Within r2SCAN, NaCuFe2S4 (P-1) is found to have a largest atomic moment of 3.35 μB, a magnetisation of 0.00 T and a lead of parallel spins over the best other order of -403 meV per magnetic atom. BaFe₂(PO₄)₂ (R-3) was studied in r2SCAN+U, where its largest atomic moment equals 3.48 μB, its magnetisation equals 0.00 T and its lead of parallel spins over the best other order equals -400 meV per magnetic atom. In experiments on it, the ordered moment is 5 μB (for Fe, powder neutron diffraction).